Computed values

compound & space group & method & remark & low-frequency dielectric constant & experiment \\
\hline
NaH2PO4·2H2O & P212121 & r2SCAN & - & 5.1 & - \\
CuBSe$_2$ & No. 33 & r2SCAN & - & 9.6 & - \\
Rb$_6$Si$_2$O$_7$ & No. 14 & r2SCAN & - & 7.8 & - \\
PdF$_2$ & No. 205 & r2SCAN and HSE06 & - & 6.4 & - \\
BaAg$_2$SnSe$_4$ & No. 23 & r2SCAN and r2SCAN+rVV10 & - & 12.5 & - \\
Sr$_4$BiSbO & No. 107 & r2SCAN and r2SCAN+rVV10 & - & 17.6 & - \\
CaCrSi4O10 & P4/ncc & r2SCAN+U and HSE06 & - & 5.9 & - \\
As$_2$Te$_2$Se & No. 166 & r2SCAN and r2SCAN+rVV10 & - & 219.0 & As2Te2Se (amorphous): static permittivity = 20 \\
AgPSe$_2$ & No. 19 & r2SCAN and r2SCAN+rVV10 & - & 9.7 & - \\
Ba3Se2S & P-3m1 & r2SCAN and r2SCAN+rVV10 & - & 12.2 & - \\
Rb3Er(PO4)2 & P-3m1 & r2SCAN & has imaginary modes & 10.9 & - \\
La$_2$ZnTiO$_6$ & No. 14 & r2SCAN & - & 38.7 & static permittivity = 33.97 (polycrystal, microwave parallel-plate resonator) \\